DFT results

AgCN4H4 (space group P-1, #2); r²SCAN+rVV10; highest phonon frequency: 3473 cm-1; highest longitudinal phonon frequency at gamma: 3473 cm-1; mean phonon frequency: 1035 cm-1; Debye temperature of the mean phonon frequency: 1985 K; widest phonon gap: 816 cm-1; zero point energy: 192.5 meV/atom
Ba2Cu2CrF12 (space group P-1); PBEsol+U; static dielectric constant: 11.8
K3Cu3P2 (space group R-3m), electrons; r²SCAN+SOC; highest power factor over relaxation time (with a coefficient of at least 100 microvolt per K, 300 K): 13 ×10¹⁰ W/(m K² s)
BaB2Se6 (space group Cmce, #64), n-type conduction; HSE06+SOC; Seebeck coefficient at 900 K (doping 1e+18 per cm³): -738 μV/K; Seebeck coefficient at 900 K (doping 1e+19 per cm³): -540 μV/K; Seebeck coefficient at 900 K (doping 1e+20 per cm³): -342 μV/K; Seebeck coefficient at 900 K (doping 1e+21 per cm³): -151 μV/K
AgAlSiO4 (space group I-4, #82); r²SCAN; elastic constant (C16): 0.3 GPa
gold oxychloride (space group R-3, #148); r²SCAN; electron Frohlich coupling: 0.484; electron polaron binding: 20 meV; electron polaron mass: 1.2 m_e; mean longitudinal polar phonon: 42 meV
USbSe (space group P4/nmm, #129); r²SCAN+rVV10; magnetic moment: 0.93 μB/atom [observed: saturation moment per atom = 0.56 μB (5 K, spontaneous moment from easy-axis magnetisation)]
Cu2In2TeS3 (space group C2, #5), hole-type charge carriers; r²SCAN+SOC (remark: The undoped crystal's own electrons and holes change the coefficient by 10 μV/K or more up to 10¹⁹ per cm³ at 600 K and up to 10²⁰ at 900 K, and the second set's often at heavier doping and lower temperature too. Those values, of which some even have their sign reversed, hang on the gap, and on giving electrons and holes the same relaxation time. r2SCAN usually makes a gap too narrow. HSE06 gives these bands a gap of 1.01 eV); Seebeck coefficient at 300 K (doping 1e+18 per cm³): 565 μV/K; Seebeck coefficient at 300 K (doping 1e+19 per cm³): 372 μV/K; Seebeck coefficient at 300 K (doping 1e+20 per cm³): 200 μV/K; Seebeck coefficient at 300 K (doping 1e+21 per cm³): 79 μV/K
tetragonal ruthenium sesquisilicide (space group P-4c2, #116), n-type conduction; r²SCAN+SOC (remark: The undoped crystal's own electrons and holes change the coefficient by 10 μV/K or more up to 10¹⁸ per cm³ at 600 K and up to 10¹⁹ at 900 K, and the second set's often at heavier doping and lower temperature too. Those values, of which some even have their sign reversed, hang on the gap, and on giving electrons and holes the same relaxation time. HSE06 gives these bands a gap of 0.87 eV); highest power factor over relaxation time (with a coefficient of at least 100 microvolt per K, 300 K): 8.3 ×10¹⁰ W/(m K² s)
hcp silver (space group P6_3/mmc, #194); r²SCAN; strongest Raman line: 66 cm-1
KNiPO4·H2O (space group Pmn21); r²SCAN+U; formation energy: -1.91 eV/atom
AlB2-type MgB2 (space group P6/mmm); HSE06+SOC; undoped Seebeck coefficient (a, 300 K): 3 μV/K; undoped Seebeck coefficient (a, 600 K): 7 μV/K; undoped Seebeck coefficient (a, 900 K): 10 μV/K; undoped Seebeck coefficient (c, 300 K): 1 μV/K; undoped Seebeck coefficient (c, 600 K): 3 μV/K; undoped Seebeck coefficient (c, 900 K): 4 μV/K